DFT results

At the PBE+D3(BJ) level, 1T-hafnium(IV) sulfide (+2% uniaxial deformation along [1-100]) shows an electron effective mass m* of 0.55 m_0.
Measurements on Si0.5Ge0.5 (diamond-type random alloy, Fd-3m) find a highest zone-centre phonon of 490 cm⁻¹ (film, 300 K, Raman scattering). At the PBE level, orthorhombic ordered Si0.5Ge0.5 (#38) ((100) plane strained biaxially by +2.4%) (remark: without LO-TO splitting) shows an ω_max(Γ) of 426 cm^-1.
According to EAM (force field), trigonal Co-Pt-Ni compound CoPtNi (#156) (remark: without LO-TO splitting) has an ω_max(Γ) of 278 cm^-1.
At the PBE level, orthorhombic ordered Hf0.5Zr0.25Ti0.25O2 (#21) (ε_biax = +3.6% in the (001) plane, all other strains zero) (remark: doubtful) shows a directionally averaged hole effective mass (harmonic mean) of 2.330 m_0.
According to PBEsol, ZrTi2N3 (C2/m) (-2.4% biaxial strain in the (010) plane) has a near-Fermi-level density of states (DOS, window half-width ≈ 0.4 eV) of 0.370 states/eV per atom, a total energy per atom referenced to zero strain of 21.86 meV atom⁻¹ and an average in-plane normal stress (+ tensile, − compressive) of -14.58 GPa.
According to r2SCAN, tetragonal lanthanum iridium germanide (LaIrGe) (#109) (-0.8% uniaxial deformation along [001]) has a unit cell dimension a of 4.395 Å, a unit cell dimension c of 14.09 Å, a density of 9.851 g/cm3, an average distance from each atom to its closest neighbor of 2.660 Å, a shortest Ir–X distance (X in the first shell) of 2.445 Å and a largest Ir–ligand distance in the first coordination shell of 2.452 Å.
According to HSE06@PBE, rhombohedral ordered CsTlI1.5Cl1.5 (#160) ((0001) plane strained biaxially by +0.5%) has a calculated energy band gap of 1.12 eV.
According to PBEsol, Ba3Sn2TiO9 (P4/mmm) (remark: doubtful) has a directionally averaged hole effective mass (harmonic mean) of 1.783 m_0.
According to r2SCAN, a nanosheet of WSeTe (uniaxial Δa/a0 = +3%, with a the shortest lattice vector) has a workfunction of 4.89 eV.
According to PBE+U, triclinic Cu2MnS3O9 (#2) has a mean atomic volume of 15.4 A^3/atom.
According to PBEsol, cubic Li-Pd-Ga compound LiPdGa2 (#225) (using the LiPdAl2 cell parameters) has a near-Fermi-level density of states (DOS, window half-width ≈ 0.2 eV) of 0.212 states/eV per atom, a Fermi velocity averaged over the Fermi surface of 10.99 10⁵ m/s, an orientationally averaged unscreened plasma frequency of 7.154 eV and a ρ0λ averaged over transport directions of 11.24 10⁻¹⁶ Ω m².
According to HSE06, trigonal ordered W0.5Mo0.5Se1.5Te0.5 (#156) (-1.6% uniaxial deformation along [0001]) has a calculated direct band gap of 1.838 eV.
At the MACE-MPA-0 (machine-learned potential) level, orthorhombic ordered Cd0.5Zn0.5S (#46) shows a mean atomic volume of 23.1 A^3/atom.
According to PBE+D3(BJ), rhombohedral BiAuAsI (#160) has a lowest optical phonon frequency at Γ (imaginary shown as negative) of 10.97 cm^-1.
At the PBEsol level, PbB2CGe (Ima2) (at 3 GPa) shows a near-Fermi-level density of states (DOS, window half-width ≈ 0.2 eV) of 0.168 states/eV per atom.
According to PBE, trigonal K3S2O (#143) ((0001) plane strained biaxially by -0.8%) has an out-of-plane strain ε⊥ for the (0001) orientation of 0.613 %.
Measurements on unstrained SiO2 (P42/mnm) find an optical gap of 8.75 eV (single crystal, 290 K, optical absorption threshold). According to HSE06@PBE, monoclinic silicon(IV) oxide (#5) ((001) plane strained biaxially by +1%) has a calculated direct band gap of 7.400 eV.
At the PBE level, a nanosheet of rhenium molybdenum sulfide (ReMoS4) (-0.8% in-plane uniaxial strain perpendicular to the shortest lattice vector) shows a workfunction of 4.28 eV.
At the PBE level, rhombohedral ordered MgGe0.5Si0.5O3 (#146) shows an electron effective mass m* of 0.39 m_0.
According to SevenNet-0 (machine-learned potential), orthorhombic nickel digermanide (#64) (ε_biax = +2% in the (001) plane, all other strains zero) has a total energy per atom referenced to zero strain of 8.386 meV atom⁻¹ and an average in-plane normal stress (+ tensile, − compressive) of 4.174 GPa.
According to PBEsol, orthorhombic Al5B2P7 (#44) has a unit cell dimension a of 3.631 Å, a b-axis lattice constant of 25.73 Å, a unit cell dimension c of 5.277 Å, a density of 2.515 g/cm3, an average distance from each atom to its closest neighbor of 2.178 Å and a shortest B–X distance (X in the first shell) of 1.991 Å.
At the LDA level, PdNiSi2 (P21/m) (remark: doubtful: it includes the strain energy of another functional's geometry) shows a ΔEf of -0.58 eV per atom.
According to PBE, ReTe2 (Pa-3) (+1.6% biaxial strain in the (110) plane, other dimensions held) has a magnetic moment per atom of 0.28 μ_B/atom.
According to PBE+U, SnB2CrO6 (P-1) has a magnetic moment per atom of 0.00 μ_B/atom.
Experiment gives Li2AgSn (F-43m) at ambient pressure a = 6.552 Å (diffraction). At the PBEsol level, cubic Li-Ag-Sn compound Li2AgSn (#216) (P = 20 GPa) shows a unit cell dimension a of 6.037 Å, a density of 7.258 g/cm3, an average distance from each atom to its closest neighbor of 2.614 Å, a shortest Ag–X distance (X in the first shell) of 2.614 Å, a largest Ag–ligand distance in the first coordination shell of 2.614 Å and a dilatation ΔV/V of -19.49 %.
According to SCAN, tetragonal Ga-Al compound GaAl2 (#139) (-1.6% uniaxial deformation along [100]) has a calculated energy band gap of 0.00 eV.
According to PBE, trigonal ordered MnS0.5Se0.5 (#156) ((10-10) plane strained biaxially by +1.6%) (remark: not the ground state) has a mean atomic volume of 24.9 A^3/atom.
According to r2SCAN, a nanosheet of thallium monoiodide (strained +1.5% along both in-plane axes) has a total energy per atom referenced to zero strain of 2.291 meV atom⁻¹ and a mean in-plane 2D stress (positive = tensile) of 0.394 N/m.
At the PBEsol level, cubic lithium lead rhenium oxide (LiPb2ReO6) (#225) shows a directionally averaged hole effective mass (harmonic mean) of 0.447 m_0, a Voigt–Reuss–Hill shear modulus of 41.47 GPa, an E_Hill of 110.2 GPa, an elastic stiffness c11 of 143.6 GPa and an elastic stiffness c12 of 88.72 GPa.
According to PBE, orthorhombic ordered AlSe0.5S0.5 (#31) has a lowest optical phonon frequency at Γ (imaginary shown as negative) of 62.74 cm^-1.
At the PBEsol level, tetragonal ordered SrZr0.5Ti0.5O3 (#87) (remark: without LO-TO splitting) shows an ω_max(Γ) of 807 cm^-1.
At the PBE level, rhombohedral ordered Ta1.5Nb1.5Ge (#155) (+1.5% uniaxial deformation along [0001]) shows a mean atomic volume of 17.4 A^3/atom.